Magnéli phase V5O9 in P-1 by revPBE -> V/N 10.4 A^3/atom; vs observed: volume = 10.00 Å³/atom (diffraction)
CsDyZnTe₃ in Cmcm, #63, lattice parameters and atomic positions from r2SCAN+rVV10 by HSE06 (remark: 4f levels left out) -> computed band gap E_g 2.03 eV; vs observed: band gap = 2.12 eV (orthorhombic, approximate)
defect chalcopyrite ZnGa₂Se₄ in I4̄, #82 by revTPSS -> computed band gap E_g 1.65 eV; vs observed: band gap = 2.47 eV (powder, 295 K, diffuse reflectance)
CsBi4Te6 in C2/m by vdW-DF-cx -> a 51.653 Å, lattice parameter b 4.382 Å, c 14.398 Å, lattice parameter β 101.51 °; vs observed: a = 51.92, b = 4.402, c = 14.512 Å (single crystal, 293 K, single-crystal X-ray diffraction, on the paper's own axes)
chalcopyrite ZnSnAs2 in I-42d by RPBE -> v_L 4.13 km/s, transverse speed of sound 2.40 km/s, θ_Debye 261 K; vs observed: transverse speed of sound = 2.49 km/s, Debye temperature = 266.4 K (calorimetric, extrapolated to 0 K, heat capacity)
gamma-CuCl by HSEsol -> low-frequency dielectric constant 5.9; vs observed: static permittivity = 7.7 (zincblende, constant strain)
fluorite-type CoSi₂ by PBE -> a 5.360 Å; vs observed: a = 5.35 Å (C1)
In₆S₇ in P2₁/m, #11 by B3LYP -> V/N 25.2 A^3/atom; vs observed: volume = 22.86 Å³/atom (diffraction)
Li2SO4·H2O in P21 by HSEsol (remark: of the electrons alone, at long wavelengths) -> real part of the refractive index 1.47, n_max − n_min 0.0314; vs observed: refractive index = 1.477 (monoclinic, at 589 nm, middle principal value), size of the birefringence = 0.025 (single crystal, at 532 nm)
bromargyrite (AgBr) by LDA -> B_0 63 GPa; vs observed: bulk modulus = 40.5 GPa
K in Im3̄m, #229 by HSEsol -> shear modulus (isotropic average) 1.35 GPa, aggregate Young's modulus 3.60 GPa, polycrystalline Poisson's ratio ν 0.334, elastic constant C11 4.2 GPa, elastic constant C12 3.4 GPa, elastic constant C13 3.4 GPa; vs observed: shear modulus = 1.3 GPa (bcc), Young's modulus = 3.6 GPa (bcc), Poisson's ratio = 0.35 (bcc), C11 = 3.7 GPa (cubic, single crystal, 295 K), C12 = 3.1 GPa (cubic, single crystal, 298 K, adiabatic)
zircon-type TmPO₄ by revPBE -> ΔH_f -2.86 eV atom⁻¹; vs observed: formation enthalpy = -1965 kJ/mol (powder, 298.15 K, oxide-melt solution calorimetry)
cubic perovskite BaSnO₃ by vdW-DF-cx -> B_0 150 GPa; vs observed: bulk modulus = 146 GPa (cubic, ceramic)
zinc blende AlP in F4̄3m, #216 by HSE06+D3 -> electronic dielectric constant 7.20; vs observed: electronic permittivity = 7.54
SrHI₃O₉ in P2₁/c, #14 by RPBE (remark: it relaxed far from the starting structure) -> a 7.530 Å, lattice parameter b 17.236 Å, c 7.816 Å, lattice parameter β 91.87 °
wurtzite AlN in P63mc by BLYP (remark: of the electrons alone, at long wavelengths) -> real part of the refractive index 2.09, n_max − n_min 0.0448; vs observed: refractive index = 2.15 (at 413.3 nm)
Ba₆BiB₃S₁₂ in P2₁/c, #14, lattice parameters and atomic positions from r2SCAN+rVV10 by LC-ωPBE -> computed band gap E_g 8.23 eV
spinel ZnCr2S4 in Fd-3m by BLYP -> ΔH_f -0.82 eV atom⁻¹
Li₂GeO₃ in Cmc2₁, #36 by RPBE -> B_0 61 GPa
Na₂Ti₂As₂O in I4/mmm, #139 by rev-vdW-DF2 -> local spin moment on Ti 0.07 μ_B
orthorhombic Ag₂SO₄ by SCAN -> ΔH_f -0.99 eV atom⁻¹; vs observed: formation enthalpy = -170.5 kcal/mol (II, 298 K)
1T-ZrSe2 in P-3m1 by B3LYP (remark: it relaxed far from the starting structure) -> computed direct band gap 2.26 eV; vs observed: smallest direct gap = 1.61 eV
Ba2YInTe5 in Cmc21 by RPBE -> ΔH_f -1.32 eV atom⁻¹
211 MAX phase Nb₂AlC by HSE06+D3 -> elastic constant C33 350 GPa, elastic constant C44 174 GPa, elastic constant C66 116 GPa
ZnSO₄·7H₂O in P2₁2₁2₁, #19 by revPBE, Reuss's bound, as under hydrostatic pressure -> B_0 15 GPa
Ba₂SmInTe₅ in Cmc2₁, #36 by PBE0 -> a 4.576 Å, lattice parameter b 20.515 Å, c 14.306 Å; vs observed: a = 4.535, b = 20.151, c = 14.086 Å (153 K, diffraction, on the paper's own axes)
BiTeI in P3m1, #156, lattice parameters and atomic positions from r2SCAN+rVV10 by r²SCAN -> electronic dielectric constant 10.5; vs observed: electronic permittivity = 19 (in the basal plane)
NbPt₃ in P2₁/m, #11 by MS2 -> V/N 15.3 A^3/atom; vs observed: volume = 15.35 Å³/atom (diffraction)
monoclinic Ga₂O₃, based on the r2SCAN crystal structure by HSE06 with spin-orbit coupling -> computed band gap E_g 4.18 eV; vs observed: band gap = 4.85 eV (beta, monoclinic)
β-K₂SO₄ by vdW-DF3-opt2 -> ΔH_f -2.01 eV atom⁻¹; vs observed: formation enthalpy = -1437.8 kJ/mol, or -2.1288 eV/atom (arcanite, 298 K)
altaite (PbTe) by rVV10 -> V/N 36.1 A^3/atom; vs observed: volume = 29.18 Å³/atom (diffraction)
pyrite-type MnTe₂ by PBE -> local spin moment on Mn 3.22 μ_B; vs observed: ordered moment = 5 μB (pyrite, for Mn)